First-principles data

At the DFT-HSE06 level, NaRhSe₂ (space group R3m) shows a calculated Eg of 1.47 eV.

According to HSE06+D3(BJ), ordered VS₁.₅Se₀.₅ (space group Pm) (lattice parameters set to Mo₂S₃Se values) has a calculated Eg of 0.56 eV.

According to r²SCAN+D3(BJ), AlPSiS (space group P3m1) has a calculated Eg of 1.24 eV.

At the optB88-vdW level, ScRhPt2 (space group P4/mmm) shows a calculated Eg of 0.00 eV.

According to DFT-HSE06, La₃Al (space group Pm3̄m) has a calculated Eg of 0.00 eV. As measured, it has a band gap of 0 eV (a metal, no gap).

At the HISS level, ScCoSi (space group P4/nmm) shows a calculated Eg of 0.00 eV.

According to DFT-HSE06, NaIrS2 (space group R-3m) has a calculated Eg of 2.15 eV.

According to DFT-r2SCAN, RbNaTa2O6 (space group Fm-3m) has a calculated Eg of 2.61 eV.

At the DFT-PBEsol level, Ga₄Al₃PAs₆ (space group R3m) (+1.5% axial strain in the [0001] direction) shows a calculated Eg of 0.80 eV.

According to r²SCAN+rVV10, Al2B (space group P-3m1) has a calculated Eg of 0.00 eV.

According to SCAN, Zr₂Te (space group P6₃/mmc) has a calculated Eg of 0.00 eV.

According to DFT-r2SCAN, LaNiRuGe₂ (space group I4̄m2) has a calculated Eg of 0.00 eV.